Compound, Space group, Case, Functional, Volume per atom [Å³/atom], experimental value
Ba4ZrSnO8, #65, -, rigid-ion Morse (force field), 17, -
CsAlSi, #187, -, GAM, 33, -
TiMo3S6Te2, #156, +1.5% biaxial strain parallel to (0001), LDA, 19, -
VW, #221, -, PET-OMAD-S (machine-learned potential), 14, -
ordered Cd0.25Zn0.75S0.5Se0.5, #160, -, MACE-MPA-0+D3(BJ) (machine-learned potential), 22, -
ZnAlGaSe3Te, P1, -, PBEsol+U, 25, -
ordered In0.2Al0.8P, #160, -, r2SCAN, 22, -
TlSe-type In0.5Ga0.5Te, #140, -, MACE-MPA-0 (machine-learned potential), 31, -
ordered CdS0.75Te0.25, #6, -, revTPSS, 28, -
WMoSn, #139, -1% biaxial strain parallel to (001), r2SCAN, 18, -
TeAsCl, P63mc, -1.2% uniaxial strain along [1-100], PET-MAD-S 1.6+D3(BJ) (machine-learned potential), 27, -
Al2BP3, #44, +0.75% biaxial strain parallel to (001), LDA, 17, -
FrCdCl3, Pm-3m, -, LDA+SOC, 27, -
YAuO2, #166, -, HSE06, 16, -
Ti5Re3, #123, -, r2SCAN, 16, -
Ti6In2CN, Fm-3m, -, PET-OMAD-S (machine-learned potential), 15, -
GaAl3N4, Amm2, -, vdW-DF3-opt1, 11, -
CsZnBiF6, #149, -, MACE-MPA-0 (machine-learned potential), 22, -
La2PtSe, R-3m, -, r2SCAN, 29, -
PbSi5C6, #25, -, LDA, 11, -
Fe3PdN, Pm-3m, -, MS-PBEl, 11, -
CaAgP, #216, -, PET-OMat-S (machine-learned potential), 22, CaAgP (P-62m): volume 19.93 Å³/atom (diffraction)
In2GaN2As, #156, -, PBEsol, 18, -
ordered Sn0.2Si0.7Ge0.1, #8, -, PET-OMAD-S (machine-learned potential), 23, -